hybrid DFT (HSE06) gives the Co-Pt-Ni compound CoPtNi$_2$ (I-4m2) a theoretical E$_{gap}$ of 0.00 eV.

DFT (r2SCAN) gives Zr2PdCu3Al2 (P3m1) a theoretical E$_{gap}$ of 0.00 eV.

DFT (PBEsol) predicts that β-CrPO4 (Cmcm) (spins ferromagnetic) has a largest local spin magnetic moment μ$_{spin}$ of 2.795 μ_B. In the lab, CrPO4 (β, CrVO4 type, Cmcm) shows an ordered moment of 2.5 μB (for Cr, neutron diffraction).

EAM (force field) predicts that the Pt-Cu compound Pt$_5$Cu$_7$ (Cmmm) (remark: without LO-TO splitting) has a highest Γ-point phonon frequency of 253 cm⁻¹.

rev-vdW-DF2 gives In$_2$TeSe (P3m1) (P3m1 order with 17% unlike pairs) a ΔE$_f$ of -0.37 eV/atom.

hybrid DFT (HSE06) gives RbInAsH (P6$_3$mc) a cell volume per atom of 26.6 A^3/atom.

GW (G0W0 from r2SCAN) gives tin titanium lead oxide (Sn$_2$TiPbO$_6$) (P4mm) a theoretical minimum direct band gap of 3.441 eV.

DD-RSH-CAM gives LaCuO2 (P63/mmc) an optical absorption threshold at 10 per micron of 4.959 eV, a reflectance at 589 nm of 10.90 %, a refractive index at 589 nm of 1.986, an extinction coefficient k at 589 nm of 0.000, a refractive index at 193 nm of 1.826 and an extinction coefficient k at 193 nm of 0.673.

r2SCAN+D4 predicts that C$_6$H$_5$FN$_2$ (P-1) (remark: doubtful) has a harmonic mean of the directional hole effective masses of 4.409 m0.

PET-OMat-S (machine-learned potential) predicts that copper telluride (Cu$_3$Te$_2$) (Cmcm) (remark: without LO-TO splitting) has a highest Γ-point phonon frequency of 167 cm⁻¹.

DFT (r2SCAN) predicts that C15b MgLaNi$_4$ (-3% biaxial strain in the (001) plane) has a volumetric mass density of 7.665 g/cm³, a ⟨d$_{NN}$⟩ of 2.539 Å, a shortest Mg–neighbor distance in the first coordination shell of 2.852 Å, a distance from Mg to its farthest first-shell neighbor of 3.040 Å and a lattice strain perpendicular to the (001) planes of 3.593 %.

DFT (PBEsol) gives the Fe-Zn-Ga compound Fe$_4$ZnGa$_3$ (R-3m) (-1.6% uniaxial strain along [1-100]) a cell volume per atom of 11.6 A^3/atom.

SOGGA11-X gives RuCu$_2$O$_2$F$_4$ (C2/m) a theoretical minimum direct band gap of 3.157 eV and a median energy of optical transitions of 3.905 eV.

SevenNet-0+D3(BJ) (machine-learned potential) predicts that C$_4$H$_{12}$CuN$_2$O$_4$ (P2$_1$/c) has a cell volume per atom of 8.5 A^3/atom. Measurements on it find a volume of 8.71 Å³/atom (295 K, diffraction).

BEEF-vdW gives nickel monosilicide (C2/m) (on the lattice of NiGe) a mean density of states in a window of roughly ±0.2 eV centred on E$_F$ of 0.422 states/eV per atom.

SevenNet-0 (machine-learned potential) predicts that the Nb-W-Mo compound Nb$_2$W$_4$Mo$_3$ (P-3m1) has a lowest zone-center optical phonon frequency (negative if imaginary) of 59.89 cm⁻¹.

PET-OMat-S (machine-learned potential) gives BiNbO4 (Cmc21) (+2% uniaxial strain along [100], other dimensions held) an E$_{strain}$ of 5.386 meV/atom and a uniaxial stress σ (positive in tension) of 5.713 GPa.

EAM (force field) gives the Pt-Ag compound Pt$_3$Ag$_7$ (C2/m) (+1.5% biaxial strain in the (001) plane, other dimensions held) an E$_{strain}$ of 6.856 meV/atom and a mean in-plane normal stress in the tension-positive convention of 4.355 GPa.

DFT (r2SCAN) predicts that LiScTaCoCu2Al3 (Pm) (-1.6% biaxial strain in the (001) plane) has a distance from Li to its farthest first-shell neighbor of 3.032 Å and a lattice strain perpendicular to the (001) planes of 1.633 %.

MACE-MPA-0 (machine-learned potential) gives iron cobalt silicide (Fe$_3$Co$_4$Si) (I4$_1$/amd) a cell volume per atom of 11.3 A^3/atom.

DFT (PBEsol) predicts that yttrium aluminum antimonide (Y$_4$AlSb$_5$) (I4/m) has a cell volume per atom of 27.8 A^3/atom.

optPBE-vdW predicts that yttrium iron carbide (YFe$_2$C$_2$) (I4/mmm) has a mean density of states in a window of roughly ±0.2 eV centred on E$_F$ of 0.557 states/eV per atom.

hybrid DFT (HSE06) predicts that rubidium chloride (RbCl$_2$) (I4/mmm) (-1.5% biaxial strain in the (110) plane) has a lattice strain perpendicular to the (110) planes of 0.154 %.

DFT (PBEsol) predicts that neptunium rhodium germanide (NpRh$_2$Ge$_2$) (I4/mmm) (+1.5% uniaxial strain along [001]) has a theoretical E$_{gap}$ of 0.00 eV.

hybrid DFT (HSE06) gives tantalum(V) oxide (C2/m) (+2.4% uniaxial strain along [001]) a theoretical minimum direct band gap of 4.918 eV, an E$_{strain}$ of 0.092 meV/atom and a uniaxial stress σ (positive in tension) of 0.257 GPa. In experiments on unstrained Ta2O5 (Amm2), the band gap is 4.0 eV (powder, diffuse reflectance).

DFT (r2SCAN) predicts that scandium copper oxide (ScCu$_7$O$_{12}$) (Im-3) (-1.5% biaxial strain in the (110) plane) has a cell volume per atom of 9.2 A^3/atom.

B3LYP gives ytterbium oxide chloride (R-3m) (-3% uniaxial strain along [11-20], other dimensions held) (remark: 4f levels left out) a theoretical E$_{gap}$ of 6.44 eV.

DFT (r2SCAN) predicts that cesium hexafluorostannate(IV) (Fm-3m) has a theoretical E$_{gap}$ of 6.78 eV.

hybrid DFT (HSE06) predicts that the Ti-Nb-Al compound TiNb$_5$Al$_2$ (P-4m2) has a ΔE$_f$ of -0.23 eV/atom.

HSE06+D3 gives C4H6N6O3 (C2/c) (at 1 GPa) a theoretical E$_{gap}$ of 3.46 eV.

hybrid DFT (HSE06) predicts that silver gold mercury oxide (Ag$_3$AuHg$_2$O$_8$) (P-1) has a cell volume per atom of 12.9 A^3/atom.

DFT (r2SCAN) predicts that lead mercury zinc telluride (PbHgZnTe$_3$) (I4mm) (at 3 GPa) has a cell volume per atom of 27.5 A^3/atom.